Task: estimate the RPBE result for In₂LiRu (Fm3̄m, No. 225) (remark: not checked against measurements).
Answer: electron-phonon interaction constant lambda 0.326, transport EPC constant λtr 0.335 and Allen-Dynes logarithmic average phonon frequency 11.2 meV

Task: estimate the r2SCAN meta-GGA result for Li2RhAl (F-43m) (remark: not checked against measurements).
Answer: electron-phonon interaction constant lambda 0.295, transport EPC constant λtr 0.312 and Allen-Dynes logarithmic average phonon frequency 19.8 meV

Q: What does DFT (PBEsol) give for YCo2Si2 (I4/mmm) (remark: not checked against measurements)?
A: The electron-phonon interaction constant lambda is 0.190, the a-axis transport EPC constant is 0.202, the transport electron-phonon coupling strength λtr for current along c is 0.212 and the Allen-Dynes logarithmic average phonon frequency is 25.5 meV.

Q: What does DFT (PBEsol) give for MoNi₃ (Pmmn, No. 59) (axes labelled so that a is shorter than b) (remark: not checked against measurements)?
A: The electron-phonon interaction constant lambda is 0.298, the a-axis transport EPC constant is 0.322, the transport e-ph coupling strength in the b direction, λtr,b is 0.290, the transport electron-phonon coupling strength λtr for current along c is 0.317 and the Allen-Dynes logarithmic average phonon frequency is 22.1 meV.

Task: estimate the DFT (PBEsol) result for δ-Ni₃Sb (axes labelled so that a is shorter than b) (remark: not checked against measurements).
Answer: electron-phonon interaction constant lambda 0.207, a-axis transport EPC constant 0.241, transport e-ph coupling strength in the b direction, λtr,b 0.225, transport electron-phonon coupling strength λtr for current along c 0.236 and Allen-Dynes logarithmic average phonon frequency 16.7 meV

Q: What does RPBE give for FeSi-type cobalt monosilicide (remark: not checked against measurements)?
A: The electron-phonon interaction constant lambda is 0.100, the transport EPC constant λtr is 0.0946 and the Allen-Dynes logarithmic average phonon frequency is 28.6 meV.

Task: estimate the r2SCAN+SOC result for NiAs-type AuSn (remark: not checked against measurements).
Answer: electron-phonon interaction constant lambda 0.546, a-axis transport EPC constant 0.549, transport electron-phonon coupling strength λtr for current along c 0.626 and Allen-Dynes logarithmic average phonon frequency 6.82 meV

Q: What does r2SCAN+SOC give for LuNi2Si2 (I4/mmm) (remark: not checked against measurements)?
A: The electron-phonon interaction constant lambda is 0.411, the a-axis transport EPC constant is 0.460, the transport electron-phonon coupling strength λtr for current along c is 0.459 and the Allen-Dynes logarithmic average phonon frequency is 20.1 meV.

Q: What does r2SCAN meta-GGA give for cubic niobium monocarbide (remark: not checked against measurements)?
A: The electron-phonon interaction constant lambda is 1.05, the transport EPC constant λtr is 1.44 and the Allen-Dynes logarithmic average phonon frequency is 23.8 meV.
In experiments on it, the electron–phonon coupling constant is 0.7 (NaCl type, by McMillan's formula, derived from measured Tc and Debye temperature).

Task: estimate the DFT (PBEsol) result for face-centered cubic metallic lead (remark: not checked against measurements; the lattice has imaginary phonons at 295 K in one or more functionals).
Answer: electron-phonon interaction constant lambda 1.06, transport EPC constant λtr 0.884 and Allen-Dynes logarithmic average phonon frequency 5.52 meV
Experimentally, it has an electron–phonon coupling constant of 1.55 (approximate).

Task: estimate the r2SCAN meta-GGA result for Cu₂Sc (I4/mmm, No. 139) (remark: not checked against measurements).
Answer: electron-phonon interaction constant lambda 0.229, a-axis transport EPC constant 0.269, transport electron-phonon coupling strength λtr for current along c 0.228 and Allen-Dynes logarithmic average phonon frequency 14.8 meV

Task: estimate the RPBE result for full-Heusler AlAu₂Sc (remark: not checked against measurements; the phonons aren't converged; the lattice has imaginary phonons at 295 K in one or more functionals).
Answer: electron-phonon interaction constant lambda 1.05, transport EPC constant λtr 1.08 and Allen-Dynes logarithmic average phonon frequency 5.13 meV
As measured, AlAu2Sc (Fm-3m) has an electron–phonon coupling constant of 0.77 (by McMillan's formula, inverted McMillan formula from Tc and the Debye temperature).

Task: estimate the DFT (PBEsol) result for CdCu₂ Laves phase (P6₃/mmc, No. 194) (remark: not checked against measurements).
Answer: electron-phonon interaction constant lambda 0.274, a-axis transport EPC constant 0.273, transport electron-phonon coupling strength λtr for current along c 0.281 and Allen-Dynes logarithmic average phonon frequency 12.0 meV

Q: What does RPBE give for D022 Al3Nb (I4/mmm) (D022 structure) (remark: not checked against measurements)?
A: The electron-phonon interaction constant lambda is 0.0868, the a-axis transport EPC constant is 0.0839, the transport electron-phonon coupling strength λtr for current along c is 0.101 and the Allen-Dynes logarithmic average phonon frequency is 29.7 meV.

Task: estimate the r2SCAN meta-GGA result for fcc calcium (Fm3̄m, No. 225) (remark: not checked against measurements).
Answer: electron-phonon interaction constant lambda 0.131, transport EPC constant λtr 0.117 and Allen-Dynes logarithmic average phonon frequency 12.8 meV

Q: What does r2SCAN meta-GGA give for ε-Au₃In (axes labelled so that a is shorter than b) (remark: not checked against measurements)?
A: The electron-phonon interaction constant lambda is 0.608, the a-axis transport EPC constant is 0.650, the transport e-ph coupling strength in the b direction, λtr,b is 0.696, the transport electron-phonon coupling strength λtr for current along c is 0.633 and the Allen-Dynes logarithmic average phonon frequency is 5.64 meV.

Task: estimate the DFT (PBEsol) result for AuCu3-type In₃Y (remark: not checked against measurements).
Answer: electron-phonon interaction constant lambda 0.481, transport EPC constant λtr 0.479 and Allen-Dynes logarithmic average phonon frequency 11.5 meV

Q: What does RPBE give for CrB-type vanadium monoboride (remark: not checked against measurements)?
A: The electron-phonon interaction constant lambda is 0.191, the a-axis transport EPC constant is 0.187, the transport e-ph coupling strength in the b direction, λtr,b is 0.195, the transport electron-phonon coupling strength λtr for current along c is 0.192 and the Allen-Dynes logarithmic average phonon frequency is 41.0 meV.

Q: What does r2SCAN meta-GGA give for Heusler MgNi2In (Fm-3m) (remark: not checked against measurements)?
A: The electron-phonon interaction constant lambda is 0.254, the transport EPC constant λtr is 0.276 and the Allen-Dynes logarithmic average phonon frequency is 11.9 meV.

Q: What does r2SCAN meta-GGA give for TiPt8 (I4/mmm) (remark: not checked against measurements)?
A: The electron-phonon interaction constant lambda is 0.367, the a-axis transport EPC constant is 0.385, the transport electron-phonon coupling strength λtr for current along c is 0.395 and the Allen-Dynes logarithmic average phonon frequency is 12.4 meV.

Q: What does DFT (PBEsol) give for CRu₃Sc (Pm3̄m, No. 221) (remark: not checked against measurements)?
A: The electron-phonon interaction constant lambda is 0.265, the transport EPC constant λtr is 0.262 and the Allen-Dynes logarithmic average phonon frequency is 21.0 meV.

Q: What does DFT (PBEsol) give for NiAs-type nickel bismuthide (remark: not checked against measurements)?
A: The electron-phonon interaction constant lambda is 0.331, the a-axis transport EPC constant is 0.347, the transport electron-phonon coupling strength λtr for current along c is 0.364 and the Allen-Dynes logarithmic average phonon frequency is 11.7 meV.

Q: What does RPBE give for LiIr (P-6m2) (remark: not checked against measurements)?
A: The electron-phonon interaction constant lambda is 0.343, the a-axis transport EPC constant is 0.535, the transport electron-phonon coupling strength λtr for current along c is 0.427 and the Allen-Dynes logarithmic average phonon frequency is 13.6 meV.

Task: estimate the DFT (PBEsol) result for L12 Ag₃Mg (Pm3̄m, No. 221) (remark: not checked against measurements).
Answer: electron-phonon interaction constant lambda 0.181, transport EPC constant λtr 0.193 and Allen-Dynes logarithmic average phonon frequency 13.0 meV